* hexagonal zinc telluride (space group P6₃mc): r²SCAN+rVV10 formation energy from the elements -0.53 eV atom⁻¹; vs experiment: ZnTe (F-43m): formation enthalpy -119.2 kJ/mol (experimental value from handbooks)
* Be₁₅Al₄O₂₁ (beryllium aluminum oxide) (space group P31m): HSE formation energy from the elements -2.82 eV atom⁻¹
* Sm₅Ni₃C (samarium nickel carbide) (space group P2₁/m): r²SCAN formation energy from the elements -0.27 eV atom⁻¹
* La₄RhH₈ (lanthanum rhodium hydride) (space group Pm3̄m): r²SCAN formation energy from the elements -0.58 eV atom⁻¹
* BeSiBN₃ (space group C222): r²SCAN formation energy from the elements -1.25 eV atom⁻¹
* InSbO₃ (space group P2₁/c): r²SCAN+rVV10 formation energy from the elements -1.54 eV atom⁻¹
* Co₂Sb₂O₅ (space group Pbam): r²SCAN+U+rVV10 formation energy from the elements -1.31 eV atom⁻¹
* Li3NbO3 (space group Pmn21), no spin: r²SCAN formation energy from the elements -2.28 eV atom⁻¹
* Li₅Cd₄Al₂VS₁₂ (space group P2): r²SCAN formation energy from the elements -1.16 eV atom⁻¹
* NiSc₂Se₅ (nickel scandium selenide) (space group C2/m): r²SCAN+rVV10 formation energy from the elements -1.19 eV atom⁻¹
* GeTcO₄ (space group Cmmm): r²SCANh formation energy from the elements -1.76 eV atom⁻¹
* BiPtAlSe₄ (bismuth platinum aluminum selenide) (space group C2/m): r²SCAN+rVV10 formation energy from the elements -0.57 eV atom⁻¹
* Ca₃GeS (space group Cmcm): r²SCAN+rVV10 formation energy from the elements -1.30 eV atom⁻¹
* InMo₃N₅ (indium molybdenum nitride) (space group Cmcm): r²SCAN formation energy from the elements -0.35 eV atom⁻¹
* PtSeO₅ (space group P2₁/c): r²SCAN+rVV10 formation energy from the elements -0.49 eV atom⁻¹
* MnGe₂O₆ (space group P4₂/mnm): r²SCAN formation energy from the elements -1.88 eV atom⁻¹
* CaAuSb (space group F-43m): r²SCAN+rVV10 formation energy from the elements -0.90 eV atom⁻¹
* CoRuO₂(BO₃) (space group P1̄): r²SCAN+U formation energy from the elements -1.67 eV atom⁻¹
* HfP2Se6 (space group P-31c): r²SCAN+rVV10 formation energy from the elements -0.58 eV atom⁻¹
* PdTiS₂ (palladium titanium sulfide) (space group P3̄m1): r²SCAN+rVV10 formation energy from the elements -1.12 eV atom⁻¹
* Cu₂OsSbO₆ (space group R3̄): r²SCAN+U formation energy from the elements -1.06 eV atom⁻¹
* Ru₂O₅ (ruthenium oxide) (space group Pbam): r²SCAN formation energy from the elements -0.95 eV atom⁻¹
* Tl₂Ba₂GeSe₅ (space group P1̄): r²SCAN+rVV10 formation energy from the elements -1.24 eV atom⁻¹
* Na2MgS2 (space group Ibam): r²SCANh formation energy from the elements -1.44 eV atom⁻¹